Simulation summary

GeHfO3 in Pm-3m was studied in PBEsol, where its atomic volume equals 13.5 Å3/atom. ordered Sn0.25Si0.75 in P-4m2 was studied in PBE, where its atomic volume equals 23.9 Å3/atom. MoSSe in P-3m1 was studied in HSEsol, where its calculated VBM–CBM gap equals 1.06 eV. In the lab, MoSSe (P3m1) shows an optical gap of 1.68 eV (film, 1 layer, photoluminescence). Within PBE, barium calcium zirconium oxide (BaCaZr2O6) in Imm2 ([100] axis strained uniaxially by -0.75%) is found to have an atomic volume of 14.2 Å3/atom. nickel telluride (NiTe) in R-3m was studied in PBE+D3(BJ), where its mass density equals 8.071 g/cm³, its average nearest-neighbor distance equals 2.468 Å, its unit-cell edge length a equals 3.797 Å, its length of lattice vector c equals 18.41 Å and its mean bond length between the Ni site and its 6 nearest neighbours equals 2.468 Å. As measured, NiTe (imgreite, P63/mmc) has a density of 8.47 g/cm³ (calculated from X-ray cell). Within LDA, AgP2VSe6 in C2 is found to have an electronic DOS in a window of about ±0.2 eV centered on the Fermi energy of 0.495 states/eV per atom, a spin polarization near the Fermi level of 99.93 % and a largest atomic spin magnetic moment of 1.765 μB. Within PET-OMAD-S (machine-learned potential), Sc6SnB2Sb in P4/mmm is found to have a formation energy from the elements of -0.67 eV atom⁻¹. Within TPSS, intermetallic IrRhCo2 in Cm ([010] axis strained uniaxially by -2%) is found to have a total magnetic moment per atom of 0.68 μ_B/atom. Within PBE, aluminum tantalum niobium oxide (Al2TaNbO8) in Cm ((001) biaxial strain, ε = -2%) (remark: doubtful) is found to have an effective mass of electrons of 3.07 m0. In2BiF in P4/nmm was studied in PBEsol, where its electronic DOS in a window of about ±0.2 eV centered on the Fermi energy equals 0.257 states/eV per atom. intermetallic Fe6CoPt in P4/mmm ((001) biaxial strain, ε = +2%) was studied in PBEsol, where its atomic volume equals 11.9 Å3/atom. wurtzite GaN was studied in HSE06, where its calculated Eg^dir equals 3.230 eV. As measured, it has a band gap of 3.4 eV (hexagonal). ordered Mg0.25Zn0.75O in P3m1 ((0001) biaxial strain, ε = -1%) was studied in PBE (remark: without LO-TO splitting), where its top zone-centre optical mode equals 581 cm^-1. dysprosium nickel arsenide (DyNiAs2) in P4/nmm was studied in PBE, where its unit-cell edge length a equals 3.960 Å and its length of lattice vector c equals 9.370 Å. Within LDA, ScGe2SbTe5 in P3m1 is found to have an atomic volume of 28.0 Å3/atom. intermetallic TaRu3 in P63/mmc was studied in PBE, where its atomic volume equals 14.8 Å3/atom.